{"formula": "Pd2AuBi(1 1 0) surface", "sg": "Fm-3m", "case": "9.3 Å thick film", "xc": "r2SCAN", "remark": "doubtful", "D(E) averaged from about 0.2 eV below to about 0.2 eV above EF [states/eV per atom]": 0.433}
{"formula": "ordered Mg0.125Cd0.625Hg0.25Se", "sg": "Cm", "xc": "r2SCAN", "formation enthalpy [eV atom⁻¹]": -0.7}
{"formula": "Hf5ZrN5", "sg": "C2/m", "case": "neutral N vacancy (site 1 of 3), 33-atom cell", "xc": "PBEsol", "D(E) averaged from about 0.4 eV below to about 0.4 eV above EF [states/eV per atom]": 0.375}
{"formula": "Hf9In2Al", "sg": "P4/mmm", "case": "v_In^{×}, supercell of 24 atoms", "xc": "AM05", "D(E) averaged from about 0.4 eV below to about 0.4 eV above EF [states/eV per atom]": 0.919}
{"formula": "B2 ruthenium monosilicide", "case": "Ag_Ru, on 1 of 16 sublattice sites", "xc": "r2SCAN", "D(E) averaged from about 0.4 eV below to about 0.4 eV above EF [states/eV per atom]": 0.253}
{"formula": "C40 niobium disilicide(11-20) surface", "case": "8.7 Å thick film", "xc": "r²SCAN+SOC", "D(E) averaged from about 0.2 eV below to about 0.2 eV above EF [states/eV per atom]": 0.322}
{"formula": "Ni2Ge3O8", "sg": "C2/m", "xc": "PBEsol", "lowest zone-centre optic mode frequency (negative when imaginary) [cm-1]": 153.9}
{"formula": "MgLa2Ni4Ge3", "sg": "P-4m2", "case": "Ni_La^{×}, relative to the pure elements, supercell of 30 atoms", "xc": "r²SCAN+rVV10", "defect formation enthalpy ΔHf [eV]": 4.2}
{"formula": "CoPd3(11-20) surface", "sg": "R-3m", "case": "4.0 Å thick film", "xc": "PBEsol", "magnetization M [μB/atom]": 0.8}
{"formula": "Sr2Au3Bi", "sg": "Fmmm", "case": "v_Au^{×} (site 1 of 2), supercell of 36 atoms", "xc": "HSE12s", "D(E) averaged from about 0.4 eV below to about 0.4 eV above EF [states/eV per atom]": 0.247}
{"formula": "SrRh2Zn2", "sg": "I4/mmm", "case": "neutral Zn-on-Rh antisite (4-fold site), 30-atom cell, from the pure elements", "xc": "r2SCAN", "defect formation enthalpy ΔHf [eV]": -0.2}
{"formula": "ScNi2Au", "sg": "P4/mmm", "case": "Sc_Au^{×}, relative to the pure elements, supercell of 32 atoms", "xc": "LDA", "remark": "doubtful: it includes the strain energy of another functional's geometry", "defect formation enthalpy ΔHf [eV]": 0.7}
{"formula": "rhombohedral ScCuO2", "case": "Cd_Sc, on 1 of 13 sublattice sites", "measured": "undoped ScCuO2 (3-layer polytype, R-3m): optical gap = 3.88 eV (powder, UV-vis absorption spectra)", "xc": "HSE06", "calculated maximum gap around the Fermi energy [eV]": 3.011, "net spin magnetic moment per cell [μB]": 1, "largest atomic spin magnetic moment [μB]": 0.169}
{"formula": "MgCo4Ga3", "sg": "R-3m", "case": "Ge_Ga (8-fold site), on 1 of 12 sublattice sites", "xc": "r2SCAN", "D(E) averaged from about 0.4 eV below to about 0.4 eV above EF [states/eV per atom]": 0.375}
{"formula": "SrAg2GaSn", "sg": "Imm2", "case": "neutral Ag-on-Ga antisite, 25-atom cell", "xc": "r2SCAN", "avg. 1NN radial relaxation around the defect (+ outward, − inward) [Å]": 0.102, "greatest distance moved by any host atom [Å]": 0.176}
{"formula": "MgZrTiO5", "sg": "Cm", "case": "v_Zr^{×} (site 2 of 2), supercell of 48 atoms", "xc": "r²SCAN+D3(BJ)-ATM", "net spin magnetic moment per cell [μB]": 4, "largest atomic spin magnetic moment [μB]": 0.673}
{"formula": "Y2FeIrGa4", "sg": "Amm2", "case": "(110) surface, 8.9 Å film", "xc": "HISS", "remark": "not the ground state", "D(E) averaged from about 0.2 eV below to about 0.2 eV above EF [states/eV per atom]": 0.313, "spin polarization around the Fermi energy [%]": 11.78, "largest atomic spin magnetic moment [μB]": 3.070}
{"formula": "Cs2Pt2NiSe4(1 1 0) surface", "sg": "Fmmm", "case": "8.5 Å thick film", "xc": "HSE06", "E_vac − EF [eV]": 4.3}
{"formula": "CaAuBi", "sg": "F-43m", "xc": "HSE06", "remark": "doubtful: it includes the strain energy of another functional's geometry", "formation enthalpy [eV atom⁻¹]": -0.8}
{"formula": "Sc2CrMnCSi2", "sg": "Cm", "xc": "PBEsol", "V/N [Å³/atom]": 14}
{"formula": "SrAu5Zn", "case": "(100)-oriented slab, ~11 Å thick, outermost Au replaced by Ag", "xc": "PBEsol", "mean nearest-neighbour distance [Å]": 2.773, "separation of the outermost nuclei along the surface normal [Å]": 9.815, "dNN between a substituted site and the rest of the film [Å]": 2.751}
{"formula": "Ti2V3Mo2", "sg": "C2/m", "xc": "PBEsol+DMFT", "highest long-lived on-site d-electron moment in the paramagnetic (PM) phase [μB]": 0.507, "highest instantaneous on-site magnetic moment of the d electrons [μB]": 1.987, "effective mass enhancement": 1.314}
{"formula": "Ta3W", "case": "(110)-oriented slab, ~9 Å thick, outermost W replaced by V", "xc": "PBEsol", "D(E) averaged from about 0.2 eV below to about 0.2 eV above EF [states/eV per atom]": 1.191}
{"formula": "AgCoCl3", "case": "v_Ag^{×} in a sheet, supercell of 20 atoms", "xc": "r2SCAN", "remark": "not the ground state", "net spin magnetic moment per cell [μB]": 13, "largest atomic spin magnetic moment [μB]": 2.611}
{"formula": "Cr2Mn(10-10) surface", "sg": "P-3m1", "case": "10.2 Å thick film", "xc": "r2SCAN", "γ_surf [J/m^2]": 3.5}
{"formula": "Ga6NP2As3", "sg": "C2", "case": "Ga_As^{×} (site 1 of 3), supercell of 36 atoms", "xc": "HSE06", "calculated electronic gap between occupied and empty levels [eV]": 0.000}
{"formula": "wurtzite InN", "sg": "P63mc", "case": "(10-10) surface, 6.1 Å film", "measured": "bulk InN (P63mc): band gap = 0.68 eV (300 K, direct)", "xc": "HSE06", "calculated Eg [eV]": 1.3}
{"formula": "ordered Mg0.25Zn0.75O", "sg": "I4/mmm", "xc": "r2SCAN", "formation enthalpy [eV atom⁻¹]": -1.9}
{"formula": "Ti5SiCN3", "sg": "Imm2", "xc": "PET-MAD-S 1.6 (machine-learned potential)", "remark": "doubtful: the cell and its end members may not have kept one structure", "energy of mixing ΔE_mix (reference states: Ti5C2N3 and Ti5Si2N3, both in space group Immm) [meV/atom]": 153.0}
{"formula": "LaTeSe2O", "sg": "P4/nmm", "xc": "BLYP", "D(E) averaged from about 0.2 eV below to about 0.2 eV above EF [states/eV per atom]": 0.157}
{"formula": "ordered W0.5Mo0.5Ge(11-20) surface", "sg": "P-6m2", "case": "6.3 Å thick film", "xc": "optB88-vdW", "E_vac − EF [eV]": 4.4}
{"formula": "In5N2As2Sb(0 1 0) surface", "sg": "Cm", "case": "4.0 Å thick film", "xc": "r2SCAN", "γ_surf [J/m^2]": 0.4}